First-principles data

Calculations on Al2TeS5 (P1) with G₀W₀@r2SCAN (with r2SCAN's spin-orbit coupling added) yield a calculated least direct gap by G0W0 with spin-orbit coupling of 3.22 eV and a calculated excess of the least direct gap over the band gap by G0W0 with spin-orbit coupling of 0.20 eV.

Calculations on Ti7MoN8 (Fm-3m) with r2SCAN meta-GGA yield a shear modulus of 192 GPa and a Young's modulus of 475 GPa.

Calculations on MgHf4N5 (I4/m) with DFT (PBEsol) yield a net magnetic moment of 0.00 μB/atom.

With r2SCAN meta-GGA, we obtain for Zr2Co2In (P4/mbm) an elongation of the equilibrium shape of 1.01, a flatness of the equilibrium shape of 1, a share of the equilibrium shape on its main form of face of 35 %, a mean surface energy of the equilibrium shape of 1.818 J/m², a formation energy of a 5 nm particle of -0.100 eV per atom and a sphericity of the equilibrium shape of 0.96.

With r2SCAN meta-GGA, we obtain for Lu2Ni2GaGe3 (Amm2) a surface energy of the lowest termination of the easiest face of 0.82 J/m² and a work function of the lowest termination of the easiest face of 3.97 eV.

Calculations on a F interstitial defect in Ga2SiTe (I-42d) with r2SCAN+rVV10 (remark: may include the filling of a band) yield a binding energy of one added F atom of 2.24 eV.

Calculations on Pr12Ni6Bi (Im-3) with r2SCAN+rVV10 yield a volume of 27.2 Å³/atom.

Calculations on C4H10ONBr (P21/c) with r2SCAN+rVV10 yield a formation energy of -0.32 eV/atom.

Calculations on lithium boron nitride (Li3BN2) (P21/c) with HSE06 hybrid DFT yield a volume of 9.2 Å³/atom. When Li3BN2 (P42/mnm) is measured, the volume is 9.45 Å³/atom (diffraction).

With r2SCAN meta-GGA, we obtain for Hg3SeS2 (C2) a shear modulus of 11 GPa and a Young's modulus of 27 GPa.

Calculations on GeSb2Te4 (R-3m) with HSE06+D3 yield a volume of 28.9 Å³/atom.

Calculations on the (001) β′-molybdenum(VI) oxide surface with r2SCAN+U (remark: may be polar) yield a surface energy of 1.52 J/m2.

Calculations on Nb2CSe2 (P-3m1) with vdW-DF-cx yield a density of 6.98 g/cm³, an energy above competing phases of 7 meV/atom and a states at Fermi level of 0.19 per eV per atom.

Calculations on lutetium pyrogermanate (Lu2Ge2O7) (C2/m) with HSE06 hybrid DFT yield a calculated band gap of 5.75 eV.

Calculations on ScZrO2 (R-3m) (spin-unpolarized) with r2SCAN meta-GGA yield a volume of 11.6 Å³/atom.

Calculations on SbTe2F6 (P-1) with HSE06+D3 yield a formation energy of -1.86 eV/atom.